First-principles data

AgCu$_2$SbTe$_4$ [I$\bar{4}$2m, No. 121], at 6 GPa / HSE06 / average volume per atom: 26.9 A^3/atom
Mg$_3$BN$_3$ [P4/mmm, No. 123], -2.4% uniaxial strain along [110] / r2SCAN / average volume per atom: 10.5 A^3/atom [expt.: unstrained Mg3BN3 (P63/mmc): volume = 12.46 Å³/atom (diffraction)]
ordered AgAuTe$_{0.5}$Se$_{0.5}$ [Cmm2, No. 35] / optB88-vdW / average volume per atom: 26.1 A^3/atom
Ag₂BeSnTe₄ [I4̄2m] / PBEsol / average volume per atom: 29.4 A^3/atom
wurtzite AlP [P63mc], -1.6% biaxial strain in the (0001) plane / GFN1-xTB (tight binding) / average volume per atom: 21.0 A^3/atom
HfNiTi$_2$Si$_4$ [Pm, No. 6] / HISS+SOC / average volume per atom: 15.0 A^3/atom
IrRu [R$\bar{3}$m, No. 166] / r2SCAN / average volume per atom: 13.9 A^3/atom
AlTe [Fm$\bar{3}$m, No. 225] / OFR2 / average volume per atom: 24.3 A^3/atom